{"formula": "Ni-Pt compound NiPt4", "sg": "I4/m", "xc": "HSE06", "calculated band gap [eV]": 0.00}
{"formula": "potassium indium neptunium chloride KIn2NpCl6", "sg": "R3", "xc": "HSE06", "calculated band gap [eV]": 3.54}
{"formula": "cesium rubidium bromide CsRbBr2", "sg": "P4/mmm", "xc": "HSE06", "calculated band gap [eV]": 5.59}
{"formula": "Cs2Li2CeS4", "sg": "C2/m", "xc": "HSE06", "calculated band gap [eV]": 2.07}
{"formula": "In2SbAs", "sg": "P-4m2", "xc": "GW (G0W0@HSE06)", "calculated band gap [eV]": 0.22, "lab value": "InAs0.50Sb0.50 (alloy, zinc blende, F-43m): band gap = 0.11 eV (film, 5 K, magneto-infrared transmission)"}
{"formula": "Pd2Cu2Ag2Au", "sg": "C2/m", "xc": "r2SCAN", "calculated band gap [eV]": 0.00}
{"formula": "lithium rhodium zirconium oxide Li4RhZrO6", "sg": "C2", "xc": "HSE06", "calculated band gap [eV]": 1.76}
{"formula": "Li3Eu2NbN4", "sg": "C2/c", "xc": "HSE06", "calculated band gap [eV]": 1.73}
{"formula": "narsarsukite (Na2TiSi4O11)", "xc": "HSE06", "calculated band gap [eV]": 4.47}
{"formula": "barium copper magnesium selenide BaCuMgSe3", "sg": "Cmcm", "xc": "HSE06", "calculated band gap [eV]": 0.00}
{"formula": "cesium vanadium bromide Cs3VBr6", "sg": "R-3c", "xc": "r2SCAN+U+rVV10", "calculated band gap [eV]": 1.55}
{"formula": "NaInPu2Cl8", "sg": "P2/m", "xc": "r2SCAN+U", "calculated band gap [eV]": 1.56}